DFT results

formula & symmetry & method & remark & result & measured \\
\hline
Rb2CuTi2F12 & C2/m & r2SCAN+U & the magnetic order is undecided & site magnetic moment (max.) 0.80 Bohr magnetons; saturation magnetization 0.04 T; energy change from FM to the most stable non-FM ordering 0.0 meV per magnetic atom & - \\
CrS$_4$Tl$_3$ & I$\bar{4}$3m & r2SCAN+rVV10 & the magnetic order is undecided & site magnetic moment (max.) 1.28 Bohr magnetons; saturation magnetization 0.06 T; magnitude of the spin polarization at the Fermi level 100 %; energy change from FM to the most stable non-FM ordering 2 meV per magnetic atom & - \\
As$_2$CoLi$_2$V & P$\bar{4}$m2 & r2SCAN & - & site magnetic moment (max.) 1.61 Bohr magnetons; saturation magnetization 0.00 T; magnitude of the spin polarization at the Fermi level 100 %; energy change from FM to the most stable non-FM ordering -50 meV per magnetic atom & - \\
tetragonal CrF$_3$Rb perovskite & - & r2SCAN & - & site magnetic moment (max.) 3.09 Bohr magnetons; saturation magnetization 0.00 T; energy change from FM to the most stable non-FM ordering -6 meV per magnetic atom & - \\
CaCu$_3$Ge$_3$Mn & P4/nmm & r2SCAN+rVV10 & - & site magnetic moment (max.) 3.91 Bohr magnetons; saturation magnetization 0.00 T; magnitude of the spin polarization at the Fermi level 0.0 %; energy change from FM to the most stable non-FM ordering -43 meV per magnetic atom & - \\
RbFeO2 & P212121 & r2SCAN+U & - & site magnetic moment (max.) 3.67 Bohr magnetons; saturation magnetization 0.00 T; energy change from FM to the most stable non-FM ordering -327 meV per magnetic atom & RbFeO2 (Pbca): ordered moment 3.925 μB (for Fe, neutron powder diffraction) \\
Ba$_3$F$_{18}$Ti$_4$ & R3 & r2SCAN & the magnetic order is undecided & site magnetic moment (max.) 0.71 Bohr magnetons; saturation magnetization 0.13 T & - \\
K$_2$RuSe$_2$ & Immm & r2SCAN & - & site magnetic moment (max.) 1.42 Bohr magnetons; saturation magnetization 0.00 T; energy change from FM to the most stable non-FM ordering -158 meV per magnetic atom & - \\
KVF3 & I4/mcm & r2SCAN+U & - & site magnetic moment (max.) 2.26 Bohr magnetons; saturation magnetization 0.00 T; energy change from FM to the most stable non-FM ordering -31 meV per magnetic atom & - \\
BaVS3 & Cmc21 & HSE06+D3 & - & site magnetic moment (max.) 0.91 Bohr magnetons; saturation magnetization 0.00 T & - \\
Mn$_2$NaNiO$_6$ & Cm & PBE & - & site magnetic moment (max.) 2.31 Bohr magnetons; saturation magnetization 0.49 T & - \\
As$_2$CoFeTi$_2$ & Immm & r2SCAN & - & site magnetic moment (max.) 2.64 Bohr magnetons; saturation magnetization 0.51 T; magnitude of the spin polarization at the Fermi level 39 %; energy change from FM to the most stable non-FM ordering 5 meV per magnetic atom & - \\
CdFe$_2$S$_4$ & I$\bar{4}$2m & r2SCAN & - & site magnetic moment (max.) 3.44 Bohr magnetons; saturation magnetization 0.00 T; energy change from FM to the most stable non-FM ordering -474 meV per magnetic atom & - \\
Ba$_2$CoO$_6$Ta & C2/c & r2SCAN+U & - & site magnetic moment (max.) 3.00 Bohr magnetons; saturation magnetization 0.00 T; energy change from FM to the most stable non-FM ordering -28 meV per magnetic atom & - \\
Lu2CuTiO6 & Pmc21 & r2SCAN+U & - & site magnetic moment (max.) 0.64 Bohr magnetons; saturation magnetization 0.00 T; energy change from FM to the most stable non-FM ordering -6.2 meV per magnetic atom & - \\
antiperovskite Cr$_3$NPt & - & PBE & - & site magnetic moment (max.) 1.64 Bohr magnetons; saturation magnetization 0.22 T; magnitude of the spin polarization at the Fermi level 11 %; energy change from FM to the most stable non-FM ordering -97 meV per magnetic atom & - \\
terbium orthoferrite & R3c & r2SCAN & 4f moments left out & site magnetic moment (max.) 3.76 Bohr magnetons; saturation magnetization 0.00 T; energy change from FM to the most stable non-FM ordering -292 meV per magnetic atom & TbFeO3 (Pnma): ordered moment 8.6 μB (for Tb, 1.5 K, total of two non-collinear modes, neutron diffraction); TbFeO3 (orthoferrite, Pnma): saturation magnetisation 0.0137 T (weak net moment of canted antiferromagnet) \\
Gd2Ir3Ga & R-3m & PBE & - & site magnetic moment (max.) 6.94 Bohr magnetons; saturation magnetization 0.00 T; magnitude of the spin polarization at the Fermi level 0.0 %; energy change from FM to the most stable non-FM ordering -1 meV per magnetic atom & - \\
FeK$_3$O$_4$ & C2/c & r2SCAN+U & - & site magnetic moment (max.) 3.59 Bohr magnetons; saturation magnetization 0.00 T; energy change from FM to the most stable non-FM ordering -26 meV per magnetic atom & - \\
Gd3Au2In & P-3m1 & r2SCAN & - & site magnetic moment (max.) 7.28 Bohr magnetons; saturation magnetization 0.00 T; magnitude of the spin polarization at the Fermi level 0.0 %; energy change from FM to the most stable non-FM ordering -5 meV per magnetic atom & - \\
disodium manganate & Fd$\bar{3}$m & r2SCAN+U & - & site magnetic moment (max.) 1.03 Bohr magnetons; saturation magnetization 0.14 T; magnitude of the spin polarization at the Fermi level 100 %; energy change from FM to the most stable non-FM ordering 31 meV per magnetic atom & - \\
cubic perovskite strontium cobaltate & - & PBE & - & site magnetic moment (max.) 1.80 Bohr magnetons; saturation magnetization 0.53 T; magnitude of the spin polarization at the Fermi level 73 %; energy change from FM to the most stable non-FM ordering 118 meV per magnetic atom & ordered moment 2.1 μB (cubic perovskite, polycrystal, for Co, electrochemical synthesis), saturation moment per atom 0.5 μB (cubic perovskite) \\
Gd2Y4O9 & C2/m & PBE & - & site magnetic moment (max.) 6.78 Bohr magnetons; saturation magnetization 0.00 T; energy change from FM to the most stable non-FM ordering -4 meV per magnetic atom & - \\
NaMn2O3 & C2/m & r2SCAN & - & site magnetic moment (max.) 4.10 Bohr magnetons; saturation magnetization 0.00 T; magnitude of the spin polarization at the Fermi level 0.0 %; energy change from FM to the most stable non-FM ordering -46.5 meV per magnetic atom & - \\
CrO$_4$Re & C2/m & PBE & - & site magnetic moment (max.) 2.08 Bohr magnetons; saturation magnetization 0.00 T; magnitude of the spin polarization at the Fermi level 0.0 %; energy change from FM to the most stable non-FM ordering -51 meV per magnetic atom & ordered moment 1.91 μB (for Cr, 2 K, neutron powder diffraction) \\
CoFeSi$_2$W$_2$ & Ama2 & r2SCAN & - & site magnetic moment (max.) 2.06 Bohr magnetons; saturation magnetization 0.00 T; magnitude of the spin polarization at the Fermi level 0.0 %; energy change from FM to the most stable non-FM ordering -12 meV per magnetic atom & - \\
MnNaSe$_2$ & P3m1 & r2SCAN & - & site magnetic moment (max.) 3.99 Bohr magnetons; saturation magnetization 0.47 T; magnitude of the spin polarization at the Fermi level 100 %; energy change from FM to the most stable non-FM ordering 6 meV per magnetic atom & - \\
MnNiO$_7$P$_2$ & C2 & r2SCAN+U & - & site magnetic moment (max.) 4.24 Bohr magnetons; saturation magnetization 0.00 T; energy change from FM to the most stable non-FM ordering -2.8 meV per magnetic atom & - \\
CdFePd$_2$ & I4/mmm & r2SCAN & - & site magnetic moment (max.) 3.44 Bohr magnetons; saturation magnetization 0.71 T; magnitude of the spin polarization at the Fermi level 61 %; energy change from FM to the most stable non-FM ordering 36 meV per magnetic atom & - \\
Ag$_{15}$Mn$_2$O$_3$ & P$\bar{3}$m1 & r2SCAN & - & site magnetic moment (max.) 3.44 Bohr magnetons; saturation magnetization 0.00 T; magnitude of the spin polarization at the Fermi level 0.0 %; energy change from FM to the most stable non-FM ordering -77 meV per magnetic atom & - \\
Bi$_2$CsMn$_2$ & C2/m & r2SCAN & - & site magnetic moment (max.) 4.22 Bohr magnetons; saturation magnetization 0.00 T; magnitude of the spin polarization at the Fermi level 0.0 %; energy change from FM to the most stable non-FM ordering -34 meV per magnetic atom & - \\
CePt$_2$Si & Cmcm & r2SCAN & - & site magnetic moment (max.) 0.91 Bohr magnetons; saturation magnetization 0.00 T; magnitude of the spin polarization at the Fermi level 0.0 %; energy change from FM to the most stable non-FM ordering -6 meV per magnetic atom & - \\